First-principles data

MnLi₂S₃ [C2/m, #12] | r2SCAN+rVV10 | formation energy: -1.16 eV/atom
Cs2MgFe(CN)6 [Fm-3m], no spin | r2SCAN+rVV10 | density: 3.02 g/cm³ | cohesive energy: 5.64 eV/atom
Pd₂La₂O₅ [P4₂/m, #84] | r2SCANh | formation energy: -2.43 eV/atom
HfUGd₂N₄ [R3m, #160] | r2SCAN | density: 11.58 g/cm³ | cohesive energy: 6.64 eV/atom | states at Fermi level: 0.29 per eV per atom
Ir₃Te₄ [R3̄m, #166] | r2SCAN+rVV10 | density: 11.19 g/cm³ | energy above competing phases: 203 meV/atom | cohesive energy: 4.78 eV/atom | states at Fermi level: 0.37 per eV per atom
Eu₂SrBN₃ [P4/mmm, #123] | r2SCAN | volume: 16.7 Å³/atom
BaSi₃P₂Se₄ [C2/c, #15] | r2SCAN+rVV10 | density: 4.04 g/cm³ | energy above competing phases: 28 meV/atom | cohesive energy: 4.24 eV/atom
PaCsS₃ [P6₃/mmc, #194] | r2SCAN+rVV10 | density: 4.66 g/cm³ | energy above competing phases: 91 meV/atom | cohesive energy: 5.13 eV/atom
Mo₇Rb₃S₁₄F₃ [R3, #146], spin-unpolarized | r2SCAN+rVV10 | bulk modulus: 38 GPa
HoTiTa3C5 [R3m], no spin | PBE | bulk modulus: 261 GPa
CuPbF₆ [P1̄, #2] | r2SCAN | formation energy: -1.99 eV/atom
MnAg₂Cl₄ [P4̄2m, #111] | PBEsol+DMFT at 600 K | magnetic ions' share of the states at the poorer edge of that gap: 3 %
Rh₂Co₄Mn₃Ge₃ [P3̄m1, #164] | r2SCAN | calculated band gap: 0.00 eV
chalcopyrite CuGaSe2 [I-42d] | Slack's formula on r2SCAN's elastic constants | lattice thermal conductivity at 300 K by Slack's formula: 3.9 W/(m K)
alpha-zirconium nitride bromide | r2SCAN+D3 | calculated least direct gap: 2.22 eV
Li₃B₂Cl₉ [P2₁, #4] | r2SCAN+rVV10 | formation energy: -1.54 eV/atom
Tc₂MnO₄ [Fd3̄m, #227] | r2SCAN+U | formation energy: -1.53 eV/atom
Ta₂BaKS₆ [P3̄m1, #164] | r2SCAN | magnetic moment: 0.00 μB/atom
LaRu2B2 [Fddd] | r2SCAN | density: 7.97 g/cm³ | energy above competing phases: -64 meV/atom | cohesive energy: 6.37 eV/atom | states at Fermi level: 0.38 per eV per atom
FeSeBr [Pca21] | r2SCAN+rVV10 | largest atomic moment: 3.52 μB | magnetisation: 0.00 T | lead of parallel spins over the best other order: -348 meV per magnetic atom
anti-NiAs-type niobium mononitride | r2SCAN | volume: 10.7 Å³/atom [experimental value: volume = 10.55 Å³/atom (diffraction)]
SrTiF₆ (strontium fluorotitanate) [R3̄, #148] | r2SCAN | formation energy: -3.91 eV/atom
SrCu3O4 [P4/mmm] | r2SCAN+rVV10 | density: 5.46 g/cm³ | energy above competing phases: 43 meV/atom | cohesive energy: 4.56 eV/atom
FeBeSi [Fdd2] | r2SCAN | magnetic moment: 0.00 μB/atom